DFT results

crystal	symmetry	system	expt.	functional	remark	result
cubic ordered Mg$_{0.75}$Hg$_{0.25}$S	No. 215	-	-	GLLB-SC	-	electron effective mass 0.25 m₀
hexagonal TlY$_{2}$RbTe$_{4}$	No. 187	-	-	SCAN+rVV10	-	electron effective mass 0.55 m₀
Y4FeRuNi2	I4/mmm	-1.5% biaxial strain in the (110) plane	-	DFT-r2SCAN	-	lattice strain perpendicular to the (110) planes 0.925 %
trigonal Sn$_{2}$Ag$_{2}$LaSr	No. 164	with the lattice vectors of SrLaAg$_{2}$Ge$_{2}$	-	DFT (LDA)	-	electronic DOS in a window of about ±0.2 eV centered on the Fermi energy 0.587 states/eV per atom
tetragonal In$_{2}$PBi	No. 122	-	-	PET-MAD-S 1.6+D3(BJ) (machine-learned potential)	-	atomic volume 30.8 Å³/atom
tetragonal Pt$_{3}$PdHf$_{2}$	No. 99	-	-	DFT (LDA)	doubtful: it includes the strain energy of another functional's geometry	formation energy per atom -0.97 eV atom⁻¹
rhombohedral Ta$_{3}$WZr$_{2}$	No. 166	-	-	PET-OMat-S (machine-learned potential)	-	formation energy per atom -0.01 eV atom⁻¹
tetragonal Zn$_{3}$La$_{2}$Ba	No. 123	-	-	DFT-HSE06	-	computed E$_{g}$ 0.00 eV
cubic aluminum nitride (AlN)	No. 216	applied [001]–[110] shear of +2.4%	AlN (F-43m): highest zone-centre phonon 646 cm⁻¹ (film, infrared spectroscopic ellipsometry)	DFT-HSE06	without LO-TO splitting	highest-frequency Γ mode without LO–TO splitting 674 cm-1
tetragonal ordered Ru$_{2}$Ge$_{0.5}$Si$_{0.5}$	No. 123	-	-	DFT (LDA)	-	electronic DOS in a window of about ±0.2 eV centered on the Fermi energy 1.310 states/eV per atom
C15 NbCo2	Fd-3m	-	-	DFT-HSE06	-	lowest zone-center optical phonon frequency (negative if imaginary) -98.83 cm-1
tetragonal In$_{6}$P$_{3}$As$_{2}$Sb	No. 115	-	-	PET-MAD-S 1.6 (machine-learned potential)	without LO-TO splitting	highest-frequency Γ mode without LO–TO splitting 314 cm-1
cubic GaCr	No. 198	-	GaCr (R-3m): volume 13.78 Å³/atom (diffraction)	DFT-PBEsol	not the ground state; doubtful	atomic volume 13.1 Å³/atom
Pb3SnSTe3	R3m	-1% uniaxial strain along [0001]	-	DFT-r2SCAN	-	lowest zone-center optical phonon frequency (negative if imaginary) -26.55 cm-1
tetragonal Sn$_{2}$Mn$_{2}$Ba	No. 139	applied [100]–[001] shear of +0.75%	-	optB86b-vdW	-	net magnetization 0.00 μB per atom
rhombohedral WNa$_{3}$O$_{3}$F$_{3}$	No. 146	under uniaxial strain of +2.4% in the [0001] direction, other dimensions fixed	-	DD-PBE0	-	computed E$_{g}$^dir 8.761 eV